Simulation summary

| Compound | Space group | System | Functional | Remark | Result | experimental value |
|---|---|---|---|---|---|---|
| AlYZn4 intermetallic | P6/mmm | - | MACE-MPA-0 (machine-learned potential) | - | C44 8.14 GPa; Poisson's ratio (Voigt–Reuss–Hill average) 0.367; aggregate compressional wave velocity VP 4.166 km/s; isotropic aggregate VS 1.911 km/s; Debye temperature ΘD from the average sound velocity 246.0 K | - |
| ordered In0.4Ga0.6As0.2P0.8 | R3m | - | HSE06 | - | theoretical Eg 1.06 eV | - |
| yttrium gallium nitride (Y3GaN) | Pm-3m | +1.6% uniaxial strain along [001], other dimensions held | r2SCAN | - | density of states within about 0.2 eV of the Fermi energy 0.376 states/eV per atom; polarization-averaged intraband plasma energy 3.216 eV; bare in-plane plasma frequency ωp,ab 3.191 eV; Drude plasma energy ħω_p along the c axis 3.267 eV; mean ρ0 × λ over crystal directions 22.59 10⁻¹⁶ Ω m²; ρλ perpendicular to the c-axis 22.93 10⁻¹⁶ Ω m² | - |
| BaSbAsO6 | P312 | at 8 GPa | TM | - | volume per atom 13.7 A^3/atom | - |
| SrPt2Zn3 intermetallic | P6/mmm | - | r2SCAN | - | ρλ product along [001] 7.067 10⁻¹⁶ Ω m² | - |
| wurtzite-stannite Cu2MgSiS4 | - | - | TM | doubtful: the cell may not be fully relaxed | volume per atom 18.4 A^3/atom | volume 18.83 Å³/atom (293 K, diffraction) |
| Ti4TaRu3Al2 intermetallic | P4mm | - | HSE06 | - | density of states within about 0.2 eV of the Fermi energy 0.734 states/eV per atom | - |
| GaPOS3 | P1 | +2.4% uniaxial strain along [001] | GW (G0W0 from HSE06) | - | theoretical minimum vertical band gap 5.310 eV | - |
| Al2AsPSe8 | C2 | - | r2SCAN+D3(BJ) | doubtful: it relaxed to a cell whose proportions differ from the given one's by over 8% | volume per atom 27.0 A^3/atom | - |
| ordered Ga0.4Al0.6Sb | Imm2 | - | r2SCAN | - | K0 55 GPa | - |
| Rb2AsCl5 | I4mm | - | MACE-MPA-0 (machine-learned potential) | - | C44 5.27 GPa; Poisson's ratio (Voigt–Reuss–Hill average) 0.262; aggregate compressional wave velocity VP 2.646 km/s; isotropic aggregate VS 1.503 km/s; Debye temperature ΘD from the average sound velocity 154.3 K | - |
| Ca3NAs | P63/mmc | - | r2SCAN50 | - | theoretical minimum vertical band gap 3.347 eV | - |
| Fe7Al2 | P-3m1 | +3.6% biaxial strain in the (0001) plane | r2SCAN | - | cell length a 4.244 Å; cell parameter along the c axis 7.385 Å; density 6.414 g/cc; average nearest-neighbor distance 2.420 Å; smallest first-neighbour distance of iron 2.380 Å; maximum first-shell bond length around iron 2.981 Å | - |
| zinc copper antimonide (ZnCuSb2) | Amm2 | - | PBEsol | - | lowest zone-center optical phonon frequency (negative if imaginary) 74.91 cm-1; e-ph coupling constant 0.508; electronic mean free path at T = 300 K 8.683 nm | - |
| Cu2TeBr6 | R-3 | - | HSE06+D3 | - | theoretical Eg 2.49 eV | - |
| Nb2Se3 | P21/m | - | PBEsol | - | density of states within about 0.2 eV of the Fermi energy 0.416 states/eV per atom; VRH shear modulus G 52.37 GPa; modulus of elasticity (Hill average) 131.4 GPa; Poisson's ratio (Voigt–Reuss–Hill average) 0.254; aggregate compressional wave velocity VP 4.699 km/s; isotropic aggregate VS 2.697 km/s | - |